Simulation summary

| formula | space group | case | functional | remark | result | experiment |
|---|---|---|---|---|---|---|
| rhombohedral S2Sb2Se | R-3m, rhombohedral | biaxially strained by -1.5% in the (0001) plane | r2SCAN+D3(BJ) | - | theoretical energy gap 0.69 eV | S2Sb2Se (alloy, Pnma): band gap = 1.42 eV (film, optical transmission) |
| La2YTl3Se6 | C2/m | - | PBEsol | - | static dielectric constant ε_0 21.8 | - |
| marcasite FeTe2 | Pnnm, orthorhombic | under an applied pressure of 1.5 GPa | r²SCAN | - | Debye temperature (elastic) 378.7 K | - |
| Na2AcYTe2S2 | P2/m | - | PET-OMat-S (machine-learned potential) | - | G_Hill 19.11 GPa; Hill-averaged Young's modulus 47.46 GPa; maximum zone-centre vibrational frequency of the computational cell 228.7 1/cm; ν (Hill average) 0.241; longitudinal wave velocity of the polycrystalline aggregate 3.508 km/s; transverse wave speed c_T in a polycrystalline solid 2.048 km/s | - |
| monoclinic ordered In0.8Al0.2As0.4Sb0.6 | Cm, monoclinic | - | r²SCAN | - | formation energy -0.30 eV per atom | - |
| tetragonal CdGa2Se4 | P-42m, tetragonal | - | AM05 | - | theoretical minimum direct energy gap 1.095 eV | CdGa2Se4 (I-4): smallest direct gap = 2.43 eV (direct, optical absorption) |
| ScAl2N3 | Imm2 | - | PET-OMat-S (machine-learned potential) | - | lowest Γ-point phonon frequency excluding acoustic modes (imaginary reported as negative) 211.5 1/cm | - |
| InAuNiSn | P3m1 | - | optB88-vdW | - | volume per atom 20.2 Å^3/atom | - |
| hexagonal HInPRb | P63mc, hexagonal | - | HSE06 | - | theoretical energy gap 2.07 eV | - |
| tetragonal ordered Mg0.4Cd0.2Zn0.4O | I-4m2, tetragonal | - | r2SCAN+D3(BJ) | doubtful: it includes the strain energy of another functional's geometry | formation energy -2.03 eV per atom | - |
| cubic Fe4MnSc | F-43m, cubic | - | MACE-MPA-0 (machine-learned potential) | - | G_Hill 66.96 GPa; Hill-averaged Young's modulus 171.1 GPa; c11 202.4 GPa; c12 91.03 GPa; c44 75.75 GPa; ν (Hill average) 0.278 | - |
| Mo2GaC MAX phase | P63/mmc | +2% biaxial strain in the (0001) plane, other dimensions held | MACE-MPA-0 (machine-learned potential) | - | lowest Γ-point phonon frequency excluding acoustic modes (imaginary reported as negative) 51.76 1/cm | - |
| trigonal O5SeTi3 | P31m, trigonal | - | rVV10 | - | formation energy -2.71 eV per atom | - |
| monoclinic ordered CuIn0.5Ga0.5O2 | P2/m, monoclinic | - | vdW-DF-C09 | - | electron band mass 0.43 mₑ | - |
| rhombohedral CoH6La | R-3m, rhombohedral | - | LDA | - | c33 125.9 GPa; c44 48.58 GPa; ν (Hill average) 0.232; longitudinal wave velocity of the polycrystalline aggregate 5.325 km/s; transverse wave speed c_T in a polycrystalline solid 3.146 km/s; Debye temperature (elastic) 522.2 K | - |
| tetragonal NPSc2 | P4/mmm, tetragonal | under an applied pressure of 4.5 GPa | rVV10 | without LO-TO splitting | highest-frequency Γ mode without LO–TO splitting 456 1/cm | - |
| Lu3ScC2F4 | Cm | - | HSE06+D3(BJ) | - | theoretical energy gap 1.81 eV | - |
| orthorhombic O3SrZn2 | Immm, orthorhombic | - | rigid-ion Morse (force field) | - | lowest Γ-point phonon frequency excluding acoustic modes (imaginary reported as negative) 99.02 1/cm | - |
| tetragonal AlCuNi2 | I4/mmm, tetragonal | - | MACE-MPA-0 (machine-learned potential) | - | Debye temperature (elastic) 453.3 K | - |
| orthorhombic ordered Hf0.5Ti0.5C | Pmmn, orthorhombic | - | r²SCAN | - | density ρ 9.150 g/cm^3; mean nearest-neighbor separation 2.212 angstrom; unit-cell parameter a 3.176 angstrom; cell parameter along the b axis 4.511 angstrom; c-axis lattice parameter 6.342 angstrom; Hf-site bond length averaged over the 6 nearest neighbours 2.276 angstrom | - |
| Zn2Ge2P2SbAs | P1 | +0.8% biaxial strain in the (001) plane | MACE-MPA-0+D3(BJ) (machine-learned potential) | - | volume per atom 22.4 Å^3/atom | - |
| orthorhombic CMo3 | Immm, orthorhombic | - | LDA | doubtful: it includes the strain energy of another functional's geometry | formation energy -0.02 eV per atom | - |
| Si3C | P-3m1 | - | MEAM (force field) | - | lowest Γ-point phonon frequency excluding acoustic modes (imaginary reported as negative) -56.86 1/cm | - |
| CaLaAuGa | F-43m | - | vdW-DF-C09 | - | lowest Γ-point phonon frequency excluding acoustic modes (imaginary reported as negative) 74.11 1/cm | - |